DFT results

Task: estimate the PBEsol result for CrHfB4 (space group Cmmm).
Answer: largest local moment 0.59 μB, μ_0M_s 0.00 T, absolute value of the spin polarization at E_F 0.00 % and energy of the lowest non-ferromagnetic order relative to the ferromagnetic state -21 meV per magnetic atom

Q: What does HSE06 give for PdFe2MgO6 (space group R3)?
A: The largest local moment is 4.00 μB, the μ_0M_s is 0.00 T and the energy of the lowest non-ferromagnetic order relative to the ferromagnetic state is -78 meV per magnetic atom.

Task: estimate the r2SCAN result for ScFeCo2 (space group Fm-3m).
Answer: largest local moment 3.09 μB, μ_0M_s 1.11 T, absolute value of the spin polarization at E_F 59 % and energy of the lowest non-ferromagnetic order relative to the ferromagnetic state 208 meV per magnetic atom

Q: What does r2SCAN give for Al2Au2Ce (space group P4/nmm)?
A: The largest local moment is 1.00 μB, the μ_0M_s is 0.00 T, the absolute value of the spin polarization at E_F is 0.00 % and the energy of the lowest non-ferromagnetic order relative to the ferromagnetic state is -12 meV per magnetic atom.

Task: estimate the r2SCAN+U result for GaFeBi2O6 (space group R3).
Answer: largest local moment 3.93 μB, μ_0M_s 0.00 T and energy of the lowest non-ferromagnetic order relative to the ferromagnetic state -17 meV per magnetic atom

Q: What does r2SCAN+rVV10 give for IrMnO4 (space group I4_1md)?
A: The largest local moment is 2.42 μB, the μ_0M_s is 0.00 T and the energy of the lowest non-ferromagnetic order relative to the ferromagnetic state is -32 meV per magnetic atom.

Q: What does r2SCAN give for Al2Mn3B2 (space group Cmmm)?
A: The largest local moment is 2.97 μB, the μ_0M_s is 0.00 T, the absolute value of the spin polarization at E_F is 0.00 % and the energy of the lowest non-ferromagnetic order relative to the ferromagnetic state is -45 meV per magnetic atom.

Q: What does r2SCAN give for Mn3Nb6O11 (space group P-3m1)?
A: The largest local moment is 4.14 μB, the μ_0M_s is 0.00 T and the energy of the lowest non-ferromagnetic order relative to the ferromagnetic state is -48 meV per magnetic atom.

Experiment gives Li2NiW2O8 (P-1) an ordered moment of 1.8 μB (for Ni, at 1.5 K, by neutron diffraction, on a powder).
Q: What does r2SCAN+U give for Li2NiW2O8 (space group P-1)?
A: The largest local moment is 1.71 μB, the μ_0M_s is 0.00 T and the energy of the lowest non-ferromagnetic order relative to the ferromagnetic state is -4 meV per magnetic atom.

Experiment gives V2WO6 (P42/mnm) an ordered moment of 0.9 μB (for V, neutron powder diffraction).
Q: What does r2SCAN give for V2WO6 (space group P42/mnm)?
A: The largest local moment is 1.42 μB, the μ_0M_s is 0.00 T and the energy of the lowest non-ferromagnetic order relative to the ferromagnetic state is -25 meV per magnetic atom.

Task: estimate the r2SCAN+U result for MnV(P2O7)2 (space group P1) (remark: the magnetic order is undecided).
Answer: largest local moment 3.36 μB, μ_0M_s 0.18 T and energy of the lowest non-ferromagnetic order relative to the ferromagnetic state 1 meV per magnetic atom

Task: estimate the r2SCAN result for lead molybdenum sulfide (space group R-3) (remark: the magnetic order is undecided).
Answer: largest local moment 0.12 μB, μ_0M_s 0.06 T, absolute value of the spin polarization at E_F 11 % and energy of the lowest non-ferromagnetic order relative to the ferromagnetic state 1 meV per magnetic atom

Q: What does r2SCAN give for TiMnSe4 (space group P-3m1) (remark: the magnetic order is undecided)?
A: The largest local moment is 3.26 μB, the μ_0M_s is 0.25 T, the absolute value of the spin polarization at E_F is 32 % and the energy of the lowest non-ferromagnetic order relative to the ferromagnetic state is 0.0 meV per magnetic atom.

In experiments on GaMnSr2O5 (Ima2), the ordered moment is 3.16 μB (for Mn, neutron powder diffraction).
Task: estimate the r2SCAN result for GaMnSr2O5 (space group Ima2).
Answer: largest local moment 3.15 μB, μ_0M_s 0.00 T and energy of the lowest non-ferromagnetic order relative to the ferromagnetic state -52 meV per magnetic atom

Q: What does HSEsol give for CrGaO3 (space group C2/m)?
A: The largest local moment is 2.43 μB, the μ_0M_s is 0.00 T and the energy of the lowest non-ferromagnetic order relative to the ferromagnetic state is -5 meV per magnetic atom.

Task: estimate the r2SCAN result for Co2TmGe2 (space group I4/mmm) (remark: 4f moments left out).
Answer: largest local moment 0.80 μB, μ_0M_s 0.00 T, absolute value of the spin polarization at E_F 0.00 % and energy of the lowest non-ferromagnetic order relative to the ferromagnetic state -7 meV per magnetic atom